r2SCAN run on CoPdAs6 (No. 12), arsenic-site phosphorus (site 3 of 4), 1 in 24 finished: a-axis lattice constant = 11.83 Å, b-axis lattice constant = 8.416 Å, length of lattice vector c = 8.436 Å, average nearest-neighbor distance at the 4-coordinate dopant site = 2.398 Å, relative variation of the volume per atom = -0.702 %
r2SCAN run on Ni5In3Sn2 (No. 63) finished: a-axis lattice constant = 4.191 Å, b-axis lattice constant = 12.71 Å, length of lattice vector c = 11.96 Å, D_calc = 9.125 g/cc, mean NN distance = 2.594 Å, shortest interatomic contact = 2.576 Å
r2SCAN run on Zr5Sb3Se (No. 193), selenium-site nitrogen, 1 in 4 finished: a-axis lattice constant = 8.448 Å, length of lattice vector c = 6.190 Å, average nearest-neighbor distance at the 6-coordinate dopant site = 2.339 Å, relative variation of the volume per atom = -1.353 %
r2SCAN run on Rh7Pt5 (No. 12) finished: a-axis lattice constant = 11.59 Å, b-axis lattice constant = 3.849 Å, length of lattice vector c = 8.644 Å, cell angle beta (conventional cell) = 116.6 degrees
r2SCAN run on InAlPAs (Pmn21) finished: a-axis lattice constant = 4.094 Å, b-axis lattice constant = 8.168 Å, length of lattice vector c = 5.787 Å, D_calc = 4.251 g/cc, mean NN distance = 2.430 Å, shortest interatomic contact = 2.356 Å
r2SCAN run on ordered Mg0.4Zn0.6S0.8Se0.2 (No. 119) finished: a-axis lattice constant = 3.916 Å, length of lattice vector c = 27.90 Å
r2SCAN run on AuCu3 (I4/mmm), Cd substituting for Cu (site 1 of 2), 1 in 24 finished: a-axis lattice constant = 3.775 Å, length of lattice vector c = 7.468 Å, average nearest-neighbor distance at the 12-coordinate dopant site = 2.726 Å, relative variation of the volume per atom = 2.027 %
r2SCAN run on Nb4NiAs (P4/mcc) finished: a-axis lattice constant = 6.226 Å, length of lattice vector c = 5.050 Å
r2SCAN run on Y2Hf3Zn2 (No. 160), zinc-site aluminum (next to 4 Hf, 4 Y and 3 Zn), 1 in 8 finished: a-axis lattice constant = 4.970 Å, length of lattice vector c = 22.04 Å, average nearest-neighbor distance at the 11-coordinate dopant site = 3.120 Å, relative variation of the volume per atom = 0.341 %
PBEsol run on MnCoSn4 (I422) finished: a-axis lattice constant = 6.431 Å, length of lattice vector c = 5.322 Å, D_calc = 8.883 g/cc, mean NN distance = 2.719 Å, shortest interatomic contact = 2.661 Å
r2SCAN run on Pd2AgCuIn (No. 160), silver-site gold, 1 in 7 finished: a-axis lattice constant = 2.932 Å, length of lattice vector c = 32.55 Å, average nearest-neighbor distance at the 12-coordinate dopant site = 2.832 Å, relative variation of the volume per atom = 0.092 %
r2SCAN run on NbW2Mo3 (No. 65) finished: a-axis lattice constant = 4.502 Å, b-axis lattice constant = 9.554 Å, length of lattice vector c = 4.481 Å, D_calc = 12.89 g/cc, mean NN distance = 2.740 Å, shortest interatomic contact = 2.731 Å
r2SCAN run on CaRh2GaSi (No. 129), gallium-site zinc, 1 in 6 finished: a-axis lattice constant = 4.130 Å, length of lattice vector c = 10.02 Å, average nearest-neighbor distance at the 4-coordinate dopant site = 2.543 Å, relative variation of the volume per atom = -0.146 %
r²SCAN+rVV10 run on OsBr4 (No. 65), osmium-site iron, 1 in 6 finished: a-axis lattice constant = 8.350 Å, b-axis lattice constant = 8.872 Å, length of lattice vector c = 3.752 Å, average nearest-neighbor distance at the 6-coordinate dopant site = 2.528 Å, relative variation of the volume per atom = 0.118 %
r2SCAN run on GaGeSb (No. 164), germanium-site arsenic, 1 in 8 finished: a-axis lattice constant = 4.268 Å, length of lattice vector c = 10.37 Å, average nearest-neighbor distance at the 4-coordinate dopant site = 2.627 Å, relative variation of the volume per atom = 0.998 %
HSE06 run on ordered Sr0.75Ca0.25O (No. 65), oxygen-site sulfur (next to 2 Ca and 4 Sr), 1 in 16 finished: a-axis lattice constant = 7.253 Å, b-axis lattice constant = 10.30 Å, length of lattice vector c = 3.619 Å, average nearest-neighbor distance at the 6-coordinate dopant site = 2.740 Å, relative variation of the volume per atom = 3.767 %
r2SCAN run on YZn3 (No. 62) finished: a-axis lattice constant = 6.634 Å, b-axis lattice constant = 4.339 Å, length of lattice vector c = 10.02 Å, D_calc = 6.563 g/cc, mean NN distance = 2.654 Å, shortest interatomic contact = 2.541 Å; vs observed: a = 6.69, b = 4.405, c = 10.111 Å (diffraction, on the paper's own axes)
PBEsol run on C40 CrSi2 (No. 180) finished: a-axis lattice constant = 4.366 Å, length of lattice vector c = 6.315 Å; vs observed: a = 4.42 Å (γ hP9)
PBEsol run on U2PtC2 (No. 139) finished: a-axis lattice constant = 3.481 Å, length of lattice vector c = 12.38 Å, D_calc = 15.39 g/cc, mean NN distance = 2.160 Å, shortest interatomic contact = 2.087 Å
r2SCAN run on LiInSe2 (No. 166) finished: a-axis lattice constant = 3.926 Å, length of lattice vector c = 19.50 Å, D_calc = 5.355 g/cc, mean NN distance = 2.776 Å, shortest interatomic contact = 2.764 Å; vs observed: LiInSe2 (orthorhombic, Pna21): density = 4.47 g/cm³
r2SCAN run on Sn3GeSi8 (No. 156), silicon-site carbon (site 6 of 8), 1 in 24 finished: a-axis lattice constant = 4.017 Å, length of lattice vector c = 19.80 Å, average nearest-neighbor distance at the 4-coordinate dopant site = 2.133 Å, relative variation of the volume per atom = -2.808 %
r2SCAN run on MgCu2SiS4 (No. 31), magnesium-site lutetium, 1 in 4 finished: a-axis lattice constant = 7.662 Å, b-axis lattice constant = 6.436 Å, length of lattice vector c = 6.105 Å, average nearest-neighbor distance at the 4-coordinate dopant site = 2.609 Å, relative variation of the volume per atom = 1.273 %
PBEsol run on Mn3Fe3Co2Ni4 (P4mm), Pt substituting for Co (next to 4 Co, 4 Fe and 4 Mn), 25% Pt finished: a-axis lattice constant = 2.459 Å, length of lattice vector c = 21.30 Å, average nearest-neighbor distance at the 12-coordinate dopant site = 2.522 Å, relative variation of the volume per atom = 2.446 %
r²SCAN+D3(BJ) run on hexagonal GaTe (No. 194), tellurium-site zinc, 1 in 16 finished: a-axis lattice constant = 4.064 Å, length of lattice vector c = 16.92 Å, average nearest-neighbor distance at the 3-coordinate dopant site = 2.491 Å, relative variation of the volume per atom = -0.736 %
r2SCAN run on TaTi5O12 (No. 12), oxygen-site nitrogen (site 2 of 5), 1 in 24 finished: a-axis lattice constant = 8.847 Å, b-axis lattice constant = 6.574 Å, length of lattice vector c = 7.189 Å, average nearest-neighbor distance at the 3-coordinate dopant site = 1.918 Å, relative variation of the volume per atom = 0.099 %
r2SCAN run on Mg3HgZn2Te6 (No. 156), mercury-site thallium, 1 in 4 finished: a-axis lattice constant = 4.496 Å, length of lattice vector c = 22.36 Å, average nearest-neighbor distance at the 4-coordinate dopant site = 2.997 Å, relative variation of the volume per atom = 0.922 %
r2SCAN run on zinc-blende BeS (F-43m), Bi substituting for Be, 12.5% Bi finished: a-axis lattice constant = 5.105 Å, average nearest-neighbor distance at the 4-coordinate dopant site = 2.571 Å, relative variation of the volume per atom = 14.97 %
HSE06 run on Mg2LaTaN4 (No. 31), nitrogen-site phosphorus (site 1 of 3), 1 in 16 finished: a-axis lattice constant = 7.318 Å, b-axis lattice constant = 6.156 Å, length of lattice vector c = 5.540 Å, average nearest-neighbor distance at the 3-coordinate dopant site = 2.461 Å, relative variation of the volume per atom = 4.330 %
r2SCAN run on ordered Mg0.125Cd0.75Hg0.125Te (No. 6) finished: a-axis lattice constant = 8.019 Å, b-axis lattice constant = 4.634 Å, length of lattice vector c = 15.35 Å
r2SCAN run on Hf3Ta4C7 (No. 8) finished: a-axis lattice constant = 5.552 Å, b-axis lattice constant = 3.204 Å, length of lattice vector c = 18.42 Å
PBEsol run on Sb4S3Te3 (P1), Pb substituting for Sb (next to 2 S), 1 in 12 finished: a-axis lattice constant = 7.172 Å, b-axis lattice constant = 7.020 Å, length of lattice vector c = 8.300 Å, average nearest-neighbor distance at the 2-coordinate dopant site = 2.695 Å, relative variation of the volume per atom = -3.070 %
r2SCAN run on ordered Ga0.625Al0.375As0.125Sb0.875 (No. 25) finished: a-axis lattice constant = 4.331 Å, b-axis lattice constant = 8.673 Å, length of lattice vector c = 12.04 Å